HSE06+BSE run on ScCs₃F₆ (space group #87) finished: binding energy Eb of the lowest-energy direct exciton = 2.545 eV, photon energy of the first optically allowed exciton resonance = 6.367 eV, real part of the complex refractive index at 589 nm with excitonic effects = 1.571
HSEsol run on W₂InScN₆ (space group #6) finished: computed lowest direct bandgap = 2.557 eV
DFT-LDA run on InYO₂S (space group #99) finished: CBM effective mass = 0.25 m_0
N12 run on Sc₂O₂S (space group #164) finished: static dielectric constant ε0 = 20
rVV10 run on Pd₂RuMg (space group #123) finished: D(E) averaged from about 0.2 eV below to about 0.2 eV above EF = 1.337 states/eV per atom, Fermi-surface average of vF = 2.714 10⁵ m/s
HSE12s run on Cu₄CdCaO₆ (space group #25), (100) biaxial strain, ε = +1.5% finished: D(E) averaged from about 0.4 eV below to about 0.4 eV above EF = 0.210 states/eV per atom, energy relative to the unstrained structure = 1.987 meV/atom, half-trace of the in-plane stress tensor (compression negative) = 1.750 GPa
r2SCAN meta-GGA run on InKRb₂I₄ (space group #10) (remark: without LO-TO splitting) finished: highest Γ-point phonon frequency = 109 cm⁻¹
PET-OMAD-S+D3(BJ) (machine-learned potential) run on GaAlAg₂O₄ (space group #187), 2/2 SL finished: volume per atom = 11 Å3/atom
HSE06 hybrid DFT run on RuSrTeO₆ (space group #149), at 5 GPa finished: lattice parameter along the a axis = 5.181 Å, lattice parameter c = 5.200 Å, ρ = 5.664 g/cm^3, average nearest-neighbor distance ⟨dNN⟩ = 1.988 Å, shortest Sr–neighbor distance in the first coordination shell = 2.489 Å, distance from Sr to its farthest first-shell neighbor = 2.489 Å
HSE06 hybrid DFT run on In₄PAsSb₂ (space group #25), (001) biaxial strain, ε = -0.5% finished: computed band-gap energy = 0.4 eV
HSE06 hybrid DFT run on B3 ZnO finished: volume per atom = 12 Å3/atom [experiment: ZnO (P63mc): volume 11.90 Å³/atom (298 K, diffraction)]
revM11 run on PF₅ (space group #194), at 0.5 GPa finished: computed band-gap energy = 15.7 eV
DFT (PBEsol) run on VLi₃O₄ (space group #121) finished: volume per atom = 10 Å3/atom [experiment: VLi3O4 (Pmn21): volume 10.65 Å³/atom (diffraction)]
DFT (PBEsol) run on AlSc₂YN₄ (space group #166) finished: softest optical mode frequency at q = 0 (negative if unstable) = 138.5 cm⁻¹
DFT-LDA run on RbCaCl3 (space group Pm-3m) finished: volume per atom = 28 Å3/atom
PET-OMat-S (machine-learned potential) run on Ni₂VSi₂ (space group #139) finished: formation energy per atom = -0.4 eV/atom